First-principles data

Compound, Space group, System, Functional, Result, experiment
ZnTaAsO6, No. 149, -, r2SCAN, cell volume per atom 10.8 Å³ per atom, -
NiPt2B2, No. 166, -, PBE, ΔHf -0.12 eV atom⁻¹, -
Al_(1−x)Y_x (x = 0.155%) with 60 nm crystallites and Σ5(310) grain boundaries, -, -, PBE segregation energy in McLean's isotherm, in-grain solute concentration cg 0.000 at%, -
Ba3La4O9, No. 166, -, r2SCAN, density 6.28 g/cm³; energy relative to competing phases 46 meV atom⁻¹; cohesive energy of the solid 6.26 eV atom⁻¹, -
Pb2Zn(BO3)2, No. 148, -, "r²SCAN, averaged at 300 K", avg. mh* 2.13 m₀, -
NaHf4SiSb2, No. 140, -, r2SCAN, ΔHf -0.57 eV atom⁻¹, -
Cs2TiF6, No. 164, -, r2SCAN, cell volume per atom 18.5 Å³ per atom, "volume = 18.59 Å³/atom (295 K, diffraction)"
Na4Mg3Sb2O10, C2, -, r2SCAN, ΔHf -2.19 eV atom⁻¹, -
AcAlN2, P21/c, -, r²SCAN+rVV10, calculated smallest valence-to-conduction band separation at the same k-point 2.40 eV, -
Rh(HF2)3, No. 148, (01-12)-oriented surface, r²SCAN+rVV10, surface energy 0.41 J m⁻², -
Pt5Sn, No. 189, (11-20)-oriented surface, r2SCAN, surface energy 1.36 J m⁻², -
Bi2MnO6, P-31c, "neutral O vacancy, O-rich", r²SCAN+U, energy of formation 1.77 eV, -